DFT results

[vdW-DF2] tetragonal La3Ag2Zn (space group P4/mmm, #123): N(E) within ~0.2 eV of E_F = 1.091 states/eV per atom
[MACE-MPA-0 (machine-learned potential)] orthorhombic NbRu4CuAl4 (space group Amm2, #38), (010) surface, 8.4-Å-thick slab: specific surface energy = 1.9 J/m^2
[r²SCAN] orthorhombic ordered Mg0.4Cd0.6S (space group Imm2, #44), (010) surface, 10.2-Å-thick slab: ionization potential = 6.1 eV
[r²SCAN] CrPd14Ag (space group P4/mmm): N(E) within ~0.4 eV of E_F = 1.230 states/eV per atom, DOS spin polarization near E_F = 30.83 %, largest local spin magnetic moment μ_spin = 3.366 μB
[HSE03] tetragonal Hf2Ni2Sn (space group P42/mnm, #136), (100) surface, 14.0-Å-thick slab: theoretical E_g = 0.0 eV
[r²SCAN] tetragonal Hf2NiZnN (space group P4/nmm, #129), (100) surface, 8.5-Å-thick slab: theoretical E_g = 0.0 eV
[HSE06+D3] InTe (space group R-3m): theoretical lowest direct bandgap = 0.941 eV, m_h* (harmonic average over directions) = 0.206 m_e; vs experiment: InTe (tetragonal TlSe-type, I4/mcm): band gap 0.4 eV (77 K, scanning tunnelling spectroscopy); InTe (tetragonal, I4/mcm): hole mass 0.26 m_e
[r²SCAN] tetragonal ditantalum silicide (space group I4/mcm, #140), (100) surface, 9.2-Å-thick slab: mean nearest-neighbor separation = 2.589 Å, extent of the slab's atomic coordinates along the surface normal = 7.523 Å, closest atom–atom distance = 2.522 Å